| crystal | space group | system | functional | isotropic shear modulus [GPa] | Young's modulus of a randomly oriented polycrystal [GPa] | aggregate Poisson's ratio | C11 [GPa] | C12 [GPa] | C13 [GPa] | observed |
|---|---|---|---|---|---|---|---|---|---|---|
| gamma-germanium nitride | Fd-3m | - | RPBE | 151 | 362 | 0.198 | 328 | 136 | 136 | shear modulus = 141 GPa (γ, spinel, nanoindentation) |
| strontium germanate (SrGeO3) | Pm-3m | - | SCAN | 133 | 324 | 0.214 | 324 | 121 | 121 | - |
| ilmenite iron(II) titanate | - | - | LDA | 75.6 | 204 | 0.348 | 355 | 192 | 158 | - |
| chalcopyrite cadmium tin arsenide | - | - | AM05 | 24.9 | 64.5 | 0.294 | 74.1 | 41.2 | 41.5 | Young's modulus = 75 GPa |
| Fe3P | I-4 | - | revPBE | 66.7 | 177 | 0.325 | 221 | 152 | 126 | - |
| alpha-quartz-type GaAsO4 | P3121 | - | BLYP | 22.6 | 55.3 | 0.225 | 53.4 | 18.1 | 21.9 | C11 = 59.32 GPa (single crystal, Brillouin spectroscopy), C12 = 21.1 GPa (single crystal, Brillouin spectroscopy) |
| FeTi | Pm-3m | - | rVV10 | 101 | 258 | 0.280 | 385 | 100 | 100 | C11 = 310 GPa (B2 (CsCl type), ultrasonic resonance and velocity), C12 = 86 GPa (B2 (CsCl type), ultrasonic resonance and velocity) |
| β-brass (CuZn) | Pm-3m | - | PBE | 32.8 | 90.0 | 0.370 | 122 | 112 | 112 | shear modulus = 36.9 GPa (298 K, Hill average of single-crystal elastic constants, ultrasonic), Poisson's ratio = 0.356 (298 K, adiabatic, Hill average of single-crystal elastic constants, ultrasonic), C11 = 129.1 GPa (single crystal), C12 = 109.7 GPa (bcc, single crystal, ordered); CuZn (bcc): Young's modulus = 98.067 GPa (polycrystal) |
| rock-salt samarium monotelluride | - | 4f states included as valence states | r²SCAN0 | 24.2 | 59.2 | 0.224 | 89.4 | 8.8 | 8.8 | - |
| cubic perovskite rubidium calcium fluoride | - | - | optB88-vdW | 29.4 | 74.7 | 0.271 | 118 | 22.4 | 22.4 | shear modulus = 27.28 GPa (cubic perovskite, 298 K, Hill average of measured single-crystal elastic constants, ultrasonic pulse), Poisson's ratio = 0.27 (cubic perovskite, 298 K, Hill average of measured single-crystal elastic constants, ultrasonic pulse) |
| hexagonal tantalum diboride | - | - | revPBE | 190 | 469 | 0.236 | 580 | 140 | 202 | shear modulus = 228 GPa (powder), Young's modulus = 550 GPa |
| A-lanthanum oxide | - | - | revPBE | 31.8 | 86.8 | 0.365 | 186 | 110 | 72.3 | - |